Calculated properties

the cesium rhenium chloride CsReCl$_6$ (C2/c) was studied in r2SCAN+rVV10, where its mean atomic volume equals 27.0 Å³ per atom.
C14H8Br2S2 (C2/c) was studied in r2SCAN+rVV10, where its m$_e$* at 7° from c equals 0.72 m_e, its conduction-band effective mass 7° off the bc-plane normal equals 1.5 m_e and its electron effective mass along b equals 1.8 m_e.
Within r2SCAN+rVV10, C$_{14}$H$_8$Cl$_2$O$_2$ (P2/c) is found to have a mean Bader charge on carbon atoms of 0.15 e, a mean Bader charge on hydrogen atoms of 0.10 e, a mean Bader charge on oxygen atoms of -1.16 e and a mean Bader charge on chlorine atoms of -0.25 e.
Within DFT (r2SCAN), intermetallic Sr$_8$RhAu$_2$In (P2/m) is found to have a DOS at E$_F$ of 0.68 per eV per atom.
K4Pb9 (P21/m) was studied in DFT (r2SCAN), where its CBM effective mass equals 0.86 m_e.
TiF3 (C2/c) was studied in r2SCAN+U, where its C$_{46}$ equals -16.8 GPa.
Within DFT (r2SCAN), the yttrium scandium zirconium nitride YScZr$_2$N$_4$ (Imma) is found to have a resistivity–mean free path product along the worst axis of 13.9 ×10⁻¹⁶ Ω m².
Within DFT (r2SCAN), K$_2$(HF)$_4$(HF$_2$)F (P2$_1$/c) is found to have a distance between the nearest hydrogen and fluorine atoms of 0.97 angstrom and a distance between the nearest potassium and fluorine atoms of 2.68 angstrom.
the yttrium ruthenium antimonide YRuSb$_2$ (P4/nmm) was studied in DFT (r2SCAN), where its mean Bader charge on yttrium atoms equals 1.72 e, its mean Bader charge on ruthenium atoms equals -0.75 e and its mean Bader charge on antimony atoms equals -0.49 e.
Within r2SCAN+U, RaCeMn2O5 (P4/mmm) is found to have a distance between the nearest manganese and oxygen atoms of 2.04 angstrom, a distance between the nearest cerium and oxygen atoms of 2.49 angstrom and a distance between the nearest radium and oxygen atoms of 2.85 angstrom.
Measurements on LiCoO2 (R-3m) find a quadrupole coupling of 1.47 MHz (for O, for ¹⁷O, at room temperature, by magic-angle-spinning NMR, on a powder). layered LiCoO2 (R-3m) was studied in r2SCAN+U, where its absolute value of eQV_zz/h at the cobalt nucleus equals 0.434 MHz, its highest Co NQR frequency equals 0.093 MHz, its oxygen electric field gradient (V$_{zz}$) equals -2.50 ×10²¹ V/m², its EFG asymmetry (O) equals 0.00, its absolute value of eQV_zz/h at the oxygen nucleus equals 1.55 MHz and its highest O NQR frequency equals 0.465 MHz.
Within DFT (r2SCAN), Hf4PtGa3 (Pmm2) is found to have a shortest Ga–Ga bond length of 2.52 angstrom, a distance between the nearest platinum and gallium atoms of 2.63 angstrom, a distance between the nearest hafnium and platinum atoms of 2.70 angstrom and a distance between the nearest hafnium and gallium atoms of 2.74 angstrom.
Within DFT (r2SCAN), intermetallic NbNiIn (I4mm) is found to have an In 5p electron count per atom (filled states) of 2.3 and a normalized first moment of the occupied In 5p projected density of states about E$_F$ of -3.59 eV.
intermetallic Sc$_{12}$MgIn$_3$ (P4/mmm) was studied in DFT (r2SCAN), where its Sc 3d partial density of states at the Fermi level per eV per Sc atom equals 0.83, its In 5s partial density of states at the Fermi level per eV per In atom equals 0.005 and its In 5p partial density of states at the Fermi level per eV per In atom equals 0.16.
Within r2SCAN+U+rVV10, BaCoBr₄ (I4₁/amd, no. 141) is found to have an effective mass of conduction electrons within the a–b plane of 11 m_e and an electron effective mass along the c axis of 36 m_e.
Within r2SCAN shifted to the HSE06 gap, the calcium magnesium zinc hydride CaMgZn$_2$H$_8$ (P-3) is found to have a refractive index for 589 nm light polarised normal to the c axis of 2.02 and a refractive index along the c axis at 589 nm of 1.98.
intermetallic Ca$_6$Pd$_5$Pt (Cmmm) was studied in DFT (r2SCAN), where its mean atomic volume equals 21.4 Å³ per atom.
ZrRh2Si2 (I4/mmm) was studied in DFT (r2SCAN), where its shortest Si–Si bond length equals 2.32 angstrom, its distance between the nearest rhodium and silicon atoms equals 2.36 angstrom and its distance between the nearest zirconium and silicon atoms equals 3.00 angstrom.
orthorhombic cadmium diphosphide was studied in DFT (r2SCAN), where its C$_{11}$ equals 107 GPa, its C$_{12}$ equals 47.3 GPa, its C$_{13}$ equals 44.2 GPa, its C$_{22}$ equals 91.4 GPa, its C$_{23}$ equals 45.0 GPa and its C$_{33}$ equals 88.7 GPa.
the yttrium copper gold germanide Y$_2$CuAuGe$_2$ (P3m1) was studied in DFT (r2SCAN), where its imaginary dielectric function ε$_2$ (interband only) at 3 eV equals 11 and its imaginary dielectric function ε$_2$ (interband only) at 5 eV equals 9.6.
C2H5IN6PbS (P21/c) was studied in r2SCAN+rVV10, where its bulk modulus equals 22 GPa.
CsGa$_3$(SeO$_3$)$_2$F$_6$ (P6$_3$mc) was studied in DFT (r2SCAN), where its theoretical energy gap equals 5.86 eV.
Within DFT (r2SCAN), intermetallic ScTi$_2$In (Cmcm) is found to have a scandium electric field gradient (V$_{zz}$) of -0.92 ×10²¹ V/m², an EFG asymmetry (Sc) of 0.47, an absolute value of eQV_zz/h at the scandium nucleus of 4.88 MHz, a highest Sc NQR frequency of 1.02 MHz, a titanium electric field gradient (V$_{zz}$) of 0.87 ×10²¹ V/m² and an EFG asymmetry (Ti) of 0.57.
the barium holmium cobalt oxide BaHoCo$_4$O$_7$ (Cmc2$_1$) was studied in r2SCAN+U, where its E$_{form}$ equals -2.06 eV/atom.
the potassium magnesium cadmium chloride K$_3$MgCd$_2$Cl$_9$ (P-3m1) was studied in r2SCAN+rVV10 shifted to the HSE06 gap, where its refractive index n (λ → ∞) equals 1.71, its electronic contribution to the dielectric constant equals 2.92, its real part of the complex refractive index at 589 nm equals 1.73, its long-wavelength Δn equals 0.000, its birefringence Δn at 589 nm equals 0.001 and its constringence equals 38.
Within DFT (r2SCAN), osarsite (OsAsS) (P21/c) is found to have an energy separation ΔE to the next valence band of 0.00 eV.
the calcium copper phosphide Ca$_2$CuP$_2$ (C2/m) was studied in DFT (r2SCAN), where its volume-normalised absorption cross-section of a small spherical particle in water over 400–700 nm equals 9.2 μm²/μm³ and its volume-normalised absorption cross-section of a small spherical particle in water over 700–1350 nm equals 2.1 μm²/μm³.
Within DFT (r2SCAN), the scandium iron platinum silicide Sc$_2$FePt$_3$Si$_4$ (P-4m2) is found to have a distance between the nearest platinum and silicon atoms of 2.36 angstrom, a distance between the nearest iron and silicon atoms of 2.41 angstrom and a distance between the nearest scandium and silicon atoms of 2.93 angstrom.
intermetallic Sr$_2$Ca$_7$ (P-62m) was studied in DFT (r2SCAN), where its magnetic moment on the strontium atom equals 0.10 Bohr magnetons.
Within DFT (r2SCAN), intermetallic Ta$_2$PdPt$_9$ (P4/mmm) is found to have an E$_{form}$ of -0.56 eV/atom.
the sodium scandium chromium oxide Na$_3$Sc$_3$CrO$_8$ (R-3m) was studied in r2SCAN+U, where its electron effective mass m$_n$* (density of states) equals 9.3 m_e, its conduction band effective density of states N$_c$ at 300 K equals 7.1e+20 cm⁻³, its splitting between the lowest CB and the next like-spin CB equals 1.40 eV, its hole effective mass equals 6.0 m_e, its hole DOS mass m$_{dh}$ equals 9.5 m_e and its VB effective density of states at 300 K equals 7.4e+20 cm⁻³.
Within DFT (r2SCAN), Y2FeCo3Si4 (P-4m2) is found to have an Y 4d electron count per atom (filled states) of 2.2, a normalized first moment of the occupied Y 4d projected density of states about E$_F$ of -2.97 eV, a Fe 3d electron count per atom (filled states) of 7.1, a normalized first moment of the occupied Fe 3d projected density of states about E$_F$ of -1.63 eV, a Co 3d electron count per atom (filled states) of 8.0 and a normalized first moment of the occupied Co 3d projected density of states about E$_F$ of -2.09 eV.